Compound	Space group	Case	lab value	Functional	Remark	Result
rhombohedral perovskite LaGaO3	-	-	-	AM05	-	mean electronic relative permittivity 5.027; long-wavelength refractive index (mean over directions) 2.242; birefringence (extraordinary less ordinary index) -0.062
ZrTiPd	P4/nmm, tetragonal	-	-	HSE06	-	density of states within about 0.2 eV of the Fermi level 0.584 states/eV per atom
BaMnWO6	P312, trigonal	+2% uniaxial strain along [11-20], other dimensions held	-	CHGNet 0.3.0 (machine-learned potential)	without LO-TO splitting	highest zone-center phonon frequency 713 cm-1
ilmenite-type LiNbO3	R-3	-	LiNbO3 (R3c): optical gap 3.83 eV (optical absorption)	DD-r2SCANH	-	theoretical band gap 6.5 eV
TaNiSi4	R-3m, rhombohedral	-	-	HSE06	-	density of states within about 0.2 eV of the Fermi level 0.370 states/eV per atom
V4NbSi4	I4/m, tetragonal	-	-	r2SCAN+SOC	-	theoretical band gap 0.0 eV
RbKPtC2	P3m1, trigonal	-	-	HSE06	-	lattice constant a 5.317 Å; lattice constant c 5.215 Å; density 4.469 g/cm³; mean distance to the nearest neighbour 2.147 Å
ScMo5	Cmmm, orthorhombic	-	-	GGA-PBEsol	-	lowest optical phonon at the zone centre (negative if imaginary) 179.1 cm⁻¹; electron-phonon coupling constant λ 0.278; electrons' mean free path at 300 K 12.20 nm
Au3Ag2In	P-6m2	+0.75% shear strain between [11-20] and [0001]	-	GGA-PBEsol	-	lowest optical phonon at the zone centre (negative if imaginary) 32.02 cm⁻¹
Cs2H2FBr3	Fmm2	on the lattice of Cs2H2FCl3	-	G0W0+BSE	-	binding energy of the lowest direct exciton 0.709 eV; energy of the lowest bright exciton 5.975 eV; refractive index at 589 nm with excitons 1.721
Ga2SbN2As	P3m1, trigonal	-	-	LDA	-	formation energy 0.1 eV/atom
Cu2ZrCl6	R-3, rhombohedral	-	-	r2SCAN+D3(BJ)	doubtful	mean electron effective mass 1.95 m_e